{"compound": "ordered Ga₀.₂₅Al₀.₇₅N", "space_group": "P-43m", "system": "-0.75% biaxial strain in the (001) plane", "method": "PET-MAD-S 1.6 (machine-learned potential)", "average lattice thermal conductivity at 300 K [W m⁻¹ K⁻¹]": 122.5, "phonon thermal conductivity κph in the plane normal to c at 300 K [W m⁻¹ K⁻¹]": 121.5, "c-axis lattice thermal conductivity at 300 K [W m⁻¹ K⁻¹]": 124.5, "κl,avg (300 K, no isotope scattering) [W m⁻¹ K⁻¹]": 129.1}
{"compound": "TaHf₄VC₃", "space_group": "P3m1", "method": "AM05", "net magnetization [Bohr magnetons per atom]": 0.00}
{"compound": "Li₂Hg₂PSb", "space_group": "R3m", "system": "on the lattice of Li2Cd2PSb", "method": "HSE06", "N(E) within ~0.2 eV of EF [states/eV per atom]": 0.034}
{"compound": "CuAu-ordered copper indium disulfide", "lab value": "CuInS2 (I-42d): band gap = 1.56 eV", "method": "r2SCAN", "calculated band gap Eg [eV]": 0.32}
{"compound": "SrPbTi₂O₆", "space_group": "Pmm2", "system": "on the lattice of CaPbTi2O6", "lab value": "Pb0.5Sr0.5TiO3 (alloy): optical gap = 3.55 eV (film)", "method": "HSE06", "calculated band gap Eg [eV]": 3.85}
{"compound": "CdSn", "space_group": "Pm-3m", "system": "on the lattice of InSn", "method": "vdW-DF3-opt2", "N(E) within ~0.2 eV of EF [states/eV per atom]": 0.517, "average vF [10⁵ m/s]": 11.48}
{"compound": "Si₂Se₂SO", "space_group": "C2", "method": "evGW@r2SCAN", "calculated band gap Eg [eV]": 4.81}
{"compound": "CdI2-type silicon(IV) sulfide", "lab value": "SiS2 (I-42d): volume = 21.34 Å³/atom (diffraction)", "method": "r2SCAN+D4", "volume [Å³/atom]": 18.3}
{"compound": "MgRuO₄F", "space_group": "C2/m", "method": "PBEsol", "N(E) within ~0.4 eV of EF [states/eV per atom]": 0.501, "spin polarization near the Fermi level [%]": 39.11, "maximum spin magnetic moment on a single atom [μ_B]": 0.401}
{"compound": "TiHfMoC₃", "space_group": "Imm2", "method": "mBEEF", "N(E) within ~0.2 eV of EF [states/eV per atom]": 0.313}
{"compound": "Rb₂TaNbS₆", "space_group": "Imm2", "method": "SCAN+rVV10", "remark": "doubtful: the cells may differ in a second way, such as a distortion that only some of them made, so their differences needn't come from the stated change", "volume [Å³/atom]": 26.5}
{"compound": "BaMgAg2Ga", "space_group": "Imm2", "method": "HSE06", "remark": "doubtful: it relaxed to a cell whose proportions differ from the given one's by over 8%", "calculated band gap Eg [eV]": 0.00}
{"compound": "As5P3", "space_group": "P3m1", "method": "rVV10", "volume [Å³/atom]": 24.2}
{"compound": "Fe₆AlGaSi₄", "space_group": "I4/mmm", "method": "HSE06", "polycrystalline shear wave velocity [km s⁻¹]": 4.658, "Debye characteristic temperature from elastic data [K]": 705.1}
{"compound": "Ba₃SrNb₂O₉", "space_group": "P-3m1", "system": "+1% uniaxial strain along [11-20]", "method": "evGW0@r2SCAN", "calculated band gap Eg [eV]": 4.84}
{"compound": "RbAcTe₂", "space_group": "P6₃/mmc", "method": "PET-MAD-S 1.6 (machine-learned potential)", "volume [Å³/atom]": 43.2}
{"compound": "BiAlF₆", "space_group": "R-3", "system": "at 4 GPa", "method": "r2SCAN+D4", "calculated band gap Eg [eV]": 6.09}
{"compound": "Sn₄AsI₂Br₃", "space_group": "C2/m", "method": "HSE06", "ΔEf [eV/atom]": -0.53}
{"compound": "Ta₄NbW", "space_group": "C2/m", "method": "PBEsol", "bulk modulus K [GPa]": 218}
{"compound": "Cd₂Sn₂AsSb₃", "space_group": "C2", "system": "+1.5% uniaxial strain along [100]", "method": "LDA", "calculated band gap Eg [eV]": 0.00}
{"compound": "CoNi₂", "space_group": "I4/mmm", "system": "-0.5% biaxial strain in the (001) plane", "method": "PBEsol", "lowest zone-center optical phonon frequency (negative if imaginary) [1/cm]": 191.8}
{"compound": "ScCu₄Cd", "space_group": "F-43m", "method": "MS2", "volume [Å³/atom]": 14.0}
{"compound": "Y₃Ru₂Ni", "space_group": "P4/mmm", "system": "+2% biaxial strain in the (110) plane", "method": "HSE06", "calculated band gap Eg [eV]": 0.00}
{"compound": "SnO2", "space_group": "P-3m1", "lab value": "SnO2 (P42/mnm): volume = 11.92 Å³/atom (diffraction)", "method": "rVV10", "volume [Å³/atom]": 13.7}